DFT results

Experimentally, LuSeO3F (P-1) has a = 6.45, b = 6.846, c = 4.281 Å (295 K, powder X-ray diffraction, on the paper's own axes). With r2SCAN meta-GGA, we obtain for LuSeO₃F (space group P-1, no. 2) ((001)-plane biaxial strain: -1.5%) an a of 4.226 angstrom, a b-axis length of 6.352 angstrom, a lattice constant c of 6.822 angstrom, a theoretical density of 5.912 g/cm3, a mean NN distance of 1.846 angstrom and a smallest first-neighbour distance of oxygen of 1.676 angstrom.

With r2SCAN meta-GGA, we obtain for YMn₂Co₂ (space group I4/mmm, no. 139) ((110)-plane biaxial strain: -0.5%) (remark: doubtful) an a of 3.910 angstrom, a lattice constant c of 10.11 angstrom, a theoretical density of 6.808 g/cm3, a mean NN distance of 2.426 angstrom, a smallest first-neighbour distance of yttrium of 2.956 angstrom and a maximum first-shell Y–neighbour separation r_max of 3.194 angstrom.

With DFT (PBEsol), we obtain for CuGaTi₂O₆ (space group R3, no. 146) an a of 5.050 angstrom, a lattice constant c of 13.67 angstrom, a theoretical density of 5.364 g/cm3 and a mean NN distance of 1.905 angstrom.

Experimentally, C3H6N10O3 (P1) has a = 3.994, b = 6.999, c = 7.979 Å (single crystal, 296 K, single-crystal XRD, on the paper's own axes). With r²SCAN+D3(BJ), we obtain for C₃H₆N₁₀O₃ (space group P1, no. 1) (remark: doubtful) an a of 3.979 angstrom and a maximum first-shell O–neighbour separation r_max of 1.270 angstrom.

Calculations on TiSiO₄ (space group Cmmm, no. 65) with DFT (PBEsol) yield an a of 6.239 angstrom, a b-axis length of 6.294 angstrom, a lattice constant c of 2.786 angstrom, a theoretical density of 4.249 g/cm3 and a mean NN distance of 1.826 angstrom.

Experimentally, W18O49 (P2/m) has a = 18.318, b = 3.783, c = 14.028 Å (diffraction structure refinement, on the paper's own axes) and a density of 7.78 g/cm³ (γ, theoretical (X-ray) density). With r2SCAN meta-GGA, we obtain for gamma-tungsten oxide (W₁₈O₄₉) an a of 14.05 angstrom, a b-axis length of 3.786 angstrom, a lattice constant c of 17.72 angstrom, a theoretical density of 7.708 g/cm3, a mean NN distance of 1.885 angstrom and a ∠(a, c) of the conventional cell of 110.7 degrees.

Calculations on CsTaAs₂O₈ (space group C2/m, no. 12) with r2SCAN meta-GGA yield an a of 8.802 angstrom, a b-axis length of 5.481 angstrom, a lattice constant c of 8.955 angstrom, a theoretical density of 4.563 g/cm3, a mean NN distance of 1.826 angstrom and a ∠(a, c) of the conventional cell of 94.65 degrees.

With r2SCAN meta-GGA, we obtain for Pd₃Ag₂ (space group P4/mmm, no. 123) an a of 2.795 angstrom, a lattice constant c of 20.19 angstrom, a theoretical density of 11.27 g/cm3, a mean NN distance of 2.787 angstrom, a smallest first-neighbour distance of palladium of 2.769 angstrom and a maximum first-shell Pd–neighbour separation r_max of 2.842 angstrom.

In experiments on H3GaNF3 (Aem2), a = 5.446, b = 5.446, c = 9.866 Å (diffraction, on the paper's own axes). Calculations on H₃GaNF₃ (space group Aem2, no. 39) with r2SCAN meta-GGA yield an a of 5.453 angstrom, a b-axis length of 5.453 angstrom, a lattice constant c of 9.626 angstrom, a theoretical density of 3.336 g/cm3, a mean NN distance of 1.460 angstrom and a smallest first-neighbour distance of fluorine of 1.858 angstrom.

With DFT (PBEsol), we obtain for Ta2Mn3Al (space group P4/mmm) (-1.2% biaxial strain in the (110) plane) an a of 3.031 angstrom, a lattice constant c of 8.669 angstrom, a theoretical density of 11.55 g/cm3, a mean NN distance of 2.553 angstrom, a smallest first-neighbour distance of tantalum of 2.561 angstrom and a maximum first-shell Ta–neighbour separation r_max of 3.035 angstrom.

With r²SCAN+D3(BJ), we obtain for Mo2ReSSe5 (space group Cm) an a of 5.676 angstrom, a b-axis length of 9.798 angstrom, a lattice constant c of 6.679 angstrom, a theoretical density of 7.489 g/cm3, a mean NN distance of 2.456 angstrom and a ∠(a, c) of the conventional cell of 106.0 degrees.

Calculations on Si₂H₂Cl₄ (space group P2₁/c, no. 14) (at a pressure of 2 GPa) with HSE06+D3 yield an a of 6.860 angstrom, a b-axis length of 6.175 angstrom, a lattice constant c of 8.076 angstrom, a theoretical density of 2.018 g/cm3, a mean NN distance of 1.752 angstrom and a smallest first-neighbour distance of silicon of 1.468 angstrom.

With r2SCAN meta-GGA, we obtain for Ta₂Ni₃PdAu₂ (space group C222, no. 21) an a of 5.533 angstrom, a b-axis length of 7.449 angstrom, a lattice constant c of 5.558 angstrom, a theoretical density of 15.05 g/cm3 and a mean NN distance of 2.689 angstrom.

Calculations on HfTi₄N (space group C2/c, no. 15) with r2SCAN meta-GGA yield an a of 13.27 angstrom, a b-axis length of 5.223 angstrom, a lattice constant c of 5.687 angstrom, a theoretical density of 6.709 g/cm3, a mean NN distance of 2.220 angstrom and a ∠(a, c) of the conventional cell of 105.3 degrees.

With r²SCAN+D3(BJ), we obtain for Li₂IrBr₂Cl₄ (space group P-1, no. 2) ((001)-plane biaxial strain: -1%) an a of 6.135 angstrom, a b-axis length of 6.220 angstrom, a lattice constant c of 6.692 angstrom, a theoretical density of 4.429 g/cm3, a mean NN distance of 2.389 angstrom and a smallest first-neighbour distance of bromine of 2.455 angstrom.

Measurements on C6F4I2 (P21/c) find a = 6.219, b = 11.617, c = 5.788 Å (180 K, X-ray diffraction, on the paper's own axes). With HSE06+D3, we obtain for C₆F₄I₂ (space group P2₁/c, no. 14) an a of 8.135 angstrom, a b-axis length of 6.046 angstrom, a lattice constant c of 9.289 angstrom, a theoretical density of 2.976 g/cm3, a mean NN distance of 1.466 angstrom and a ∠(a, c) of the conventional cell of 101.0 degrees.

With r2SCAN meta-GGA, we obtain for Nb2AlGa (space group P2/c) an a of 5.180 angstrom, a b-axis length of 5.177 angstrom, a lattice constant c of 10.28 angstrom, a theoretical density of 7.031 g/cm3, a mean NN distance of 2.537 angstrom and a ∠(a, c) of the conventional cell of 104.6 degrees.

In experiments on FeWO4 (P2/c), a = 4.742, b = 5.722, c = 4.971 Å (synchrotron powder XRD, on the paper's own axes). In experiments on unstrained FeWO4 (ferberite, P2/c), the density is 7.5 g/cm³ (natural mineral). Calculations on wolframite-type FeWO₄ ((001)-plane biaxial strain: +0.75%) with r2SCAN meta-GGA yield an a of 4.713 angstrom, a b-axis length of 5.729 angstrom, a lattice constant c of 4.931 angstrom, a theoretical density of 7.576 g/cm3, a mean NN distance of 1.895 angstrom and a smallest first-neighbour distance of oxygen of 1.816 angstrom.

In experiments on Bi4Se3 (R-3m), a = 4.27, c = 40 Å (hexagonal axes, R-3m, single crystal, X-ray diffraction). With r2SCAN meta-GGA, we obtain for laitakarite (Bi₄Se₃) an a of 4.281 angstrom, a lattice constant c of 41.94 angstrom, a theoretical density of 8.026 g/cm3 and a mean NN distance of 2.956 angstrom.

As measured, unstrained Mg3N2 (Ia-3) has a density of 2.71 g/cm³ (specific gravity). Calculations on anti-La2O3-type Mg₃N₂ ((11-20)-plane biaxial strain: +3%) with HSE06 hybrid DFT yield an a of 3.474 angstrom, a lattice constant c of 5.814 angstrom, a theoretical density of 2.829 g/cm3, a mean NN distance of 2.126 angstrom, a smallest first-neighbour distance of magnesium of 2.058 angstrom and a maximum first-shell Mg–neighbour separation r_max of 2.515 angstrom.

With r²SCAN+D3(BJ), we obtain for V₂MoTe₆ (space group C2/m, no. 12) (uniaxial strain ε = -0.75% along [100]) an a of 17.04 angstrom, a b-axis length of 3.552 angstrom, a lattice constant c of 8.001 angstrom, a theoretical density of 7.124 g/cm3, a mean NN distance of 2.621 angstrom and a smallest first-neighbour distance of tellurium of 2.541 angstrom.

With DFT (PBEsol), we obtain for AgIn3Sb3 (space group I4mm) (at 1.5 GPa) an a of 3.229 angstrom, a lattice constant c of 32.15 angstrom, a theoretical density of 8.103 g/cm3, a mean NN distance of 3.113 angstrom, a smallest first-neighbour distance of silver of 2.948 angstrom and a maximum first-shell Ag–neighbour separation r_max of 3.229 angstrom.

Calculations on Ba₄Zr₃O₁₀ (space group I4/mmm, no. 139) (at a pressure of 4 GPa) with r2SCAN meta-GGA yield an a of 4.169 angstrom, a lattice constant c of 29.97 angstrom, a theoretical density of 6.267 g/cm3, a mean NN distance of 2.244 angstrom, a smallest first-neighbour distance of zirconium of 2.084 angstrom and a maximum first-shell Zr–neighbour separation r_max of 2.111 angstrom.

With HSE06+D3, we obtain for C₄H₉NO₄Se (space group Pc, no. 7) (at a pressure of 2 GPa) an a of 6.737 angstrom, a b-axis length of 4.785 angstrom, a lattice constant c of 11.81 angstrom, a theoretical density of 2.092 g/cm3, a mean NN distance of 1.151 angstrom and a smallest first-neighbour distance of oxygen of 1.039 angstrom.